Formula  Symmetry  System  Theory  Result  measured
AuAlS₂  R3̄m  -  HSE06, with r2SCAN's spin-orbit correction  calculated absorber energy bandgap (Eg) in the photodiode 2.43 eV  -
ScTi₂N(100) surface  Cmmm  -  DFT-r2SCAN  E_vac − EF 3.7 eV  -
Mg4ZnSe5  R3m  -  AMSET without the carriers' screening of phonons (r2SCAN's bands fitted to HSE06's, with spin-orbit coupling)  Fröhlich scattering fraction for holes in the impurity-free crystal at 900 K 89 %; best-to-worst-axis S²σ ratio at 900 K from AMSET, at the hole concentration that maximises the best-axis S²σ 6.3; peak thermoelectric power factor (PF) for holes along the most favorable axis calculated with AMSET at 900 K 5.1 μW/(cm K²); AMSET electrical conductivity at 900 K for a hole concentration of 10¹⁹ cm⁻³ 3 S/cm; μh (p = 10¹⁹ cm⁻³, 900 K, AMSET) 2 cm2/V·s  -
AgZnGaTe₃  C222₁  temperature: 600, bands: hse06, carriers: holes, doping: 19  derived from AMSET without the carriers' screening of phonons (r2SCAN's bands fitted to HSE06's, with spin-orbit coupling), and from the phonons' Boltzmann equation (r2SCAN+rVV10)  dimensionless figure of merit at 600 K, optimized over hole concentration, with the phonon thermal conductivity scaled from 300 K 0.61  -
vaterite-type erbium orthoborate  C2/c  -  DFT-HSE06  cell volume per atom 11 Å^3/atom  volume 10.79 Å³/atom (293 K, diffraction)
Zn2InSbO6  R3  (01-15) surface  DFT-r2SCAN  γ_surf 1.5 J/m²  -
Ba₂Ca₂P₂O(001) surface  I4/mmm  -  r2SCAN+rVV10  γ_surf 0.4 J/m²  -
SrTcN₃  C2/c  -  DFT-HSE06  calculated smallest direct band-gap energy Eg,dir 2.61 eV  -
KBS2  R-3c  -  DFT-r2SCAN  heat of formation -1.0 eV atom⁻¹  -
AgZnInSe₃  I4̄2d  temperature: 300  r2SCAN+rVV10  lattice contribution to the thermal conductivity at 300 K, maximized over direction (Boltzmann equation, r2SCAN functional) 1.07 W/m·K; Tr(κL)/3 of the isotopically pure material at 300 K (BTE, r2SCAN functional) 1.03 W/m·K; four-phonon scattering rate of heat-carrying phonons normalized to their total rate at 300 K (Boltzmann equation, r2SCAN functional) 33.4 %; phonon mean free path at 50% cumulative lattice thermal conductivity at 300 K (BTE, r2SCAN) 12.0 nm; κL along a at 300 K (BTE, r2SCAN) 1.07 W/m·K; lattice thermal conductivity along the b axis at 300 K (BTE, r2SCAN) 1.07 W/m·K  -
Ba₂La₂Se₅  Cmce  -  r2SCAN+rVV10  ρ_calc 5.79 g cm⁻³; ΔE vs. competing phases 6 meV atom⁻¹; cohesive energy of the solid 5.32 eV atom⁻¹  -
Y₂Cu₂Ge₃  Cmcm  -  DFT-r2SCAN  heat of formation -0.7 eV atom⁻¹  -
Al2SbP  I-42d  -  Boltzmann equation in r2SCAN+rVV10  Wigner coherence term as a fraction of the total lattice thermal conductivity at 300 K (r2SCAN, Boltzmann transport) 0.45 %; ratio of the largest to the smallest principal lattice thermal conductivity at 300 K in r2SCAN with van der Waals interactions 1.08; vdW-corrected r2SCAN phonon thermal conductivity κph in the direction of poorest heat conduction at 300 K 30.23 W/m·K; mean relative phonon linewidth at 300 K (dispersion-corrected r2SCAN) 0.4 %; κl,avg (300 K, phonon BTE, r2SCAN) 31.93 W/m·K  -
NbVInC  P6₃mc  -  DFT-PBEsol  modulus of rigidity (G) 108 GPa; modulus of elasticity 267 GPa  -
diniobium carbide (Nb₂C)  P3̄m1  (011̄2) face  DFT-r2SCAN  E_vac − EF 3.6 eV  -
ZnGaAsS  R3m  -  DFT-r2SCAN  ρ_calc 4.72 g cm⁻³; ΔE vs. competing phases 41 meV atom⁻¹; cohesive energy of the solid 3.20 eV atom⁻¹  -
ZrCoGe  Pnma  -  r2SCAN, from the Fermi surface  average plasma frequency 2.32 eV  -
SrZn₂O₃  P2₁2₁2₁  -  DFT-HSE06  calculated smallest direct band-gap energy Eg,dir 3.02 eV  -
LaY₃O₆  Ia3̄  -  DFT-HSE06  cell volume per atom 16 Å^3/atom  -
InZr4Te8  P-3m1  (0001) surface  DFT-r2SCAN  γ_surf 0.0 J/m²  -
Mg₂InSbN₄  Pmn2₁  -  Boltzmann equation in the hybrid HSE06  fractional contribution of the wave-like channel to κph at T = 300 K (BTE, HSE06 force constants) 0.22 %; κL anisotropy (max/min) at 300 K from the HSE06 phonon BTE 1.60; smallest eigenvalue of the HSE06 κl tensor at 300 K 39.1 W/m·K; average phonon linewidth-to-frequency ratio at 300 K from the Boltzmann transport equation with HSE06 0.42 %; average lattice thermal conductivity at 300 K from the Boltzmann transport equation (HSE06) 50.53 W/m·K  -
Ga₄GeSb₂Se  I4̄  -  r2SCAN with independent particles and G0W0's gap, where absorption reaches 1 per μm  absorption onset (α = 1 μm⁻¹) 0.90 eV  -
Ra₃RuO₇  P4/mbm  -  DFT-r2SCAN  cell volume per atom 17 Å^3/atom  -
PbAs₂O₆  P3̄1m  -  DFT-r2SCAN  net magnetization 0.0 Bohr magnetons per atom  -
KSb  P2₁/c  -  DFT-r2SCAN  modulus of rigidity (G) 8 GPa; modulus of elasticity 20 GPa  -
Ba₈V₇O₂₂  R3̄m  -  DFT-HSE06  calculated Eg 0.3 eV  -
La₄PdCu₃  Pmm2  -  DFT-r2SCAN  heat of formation -0.3 eV atom⁻¹  -
Ca₂CuFeO₃Se  P4/nmm  -  a symmetry test for piezoelectricity  max. k_t² 0.0 %; d33,max 0.0 pC/N; absolute value of the piezoelectric charge constant d33 along the c axis 0.0 pC/N; e33,max 0.00 C/m2; maximum e31,f 0.00 C/m2; highest longitudinal piezoelectric g constant 0.0 mV m/N  -
Zr2Cr4Si5  Ibam  -  DFT-r2SCAN  ρ_calc 5.70 g cm⁻³; ΔE vs. competing phases 18 meV atom⁻¹; cohesive energy of the solid 4.91 eV atom⁻¹; density of states at the Fermi level 0.47 per eV per atom  -
Na₂HgGeO₄  I4̄  -  DFT-r2SCAN  net magnetization 0.0 Bohr magnetons per atom  -
Ga2GeSe  P-4m2  start: r²SCAN, carriers: holes  G0W0 from r2SCAN, with spin-orbit coupling where it matters, at 300 K  G0W0 hole density-of-states effective mass 0.29 m_0  -
Mg3TcN4  Pmn21  -  r2SCAN, from the Fermi surface  average plasma frequency 0.48 eV  -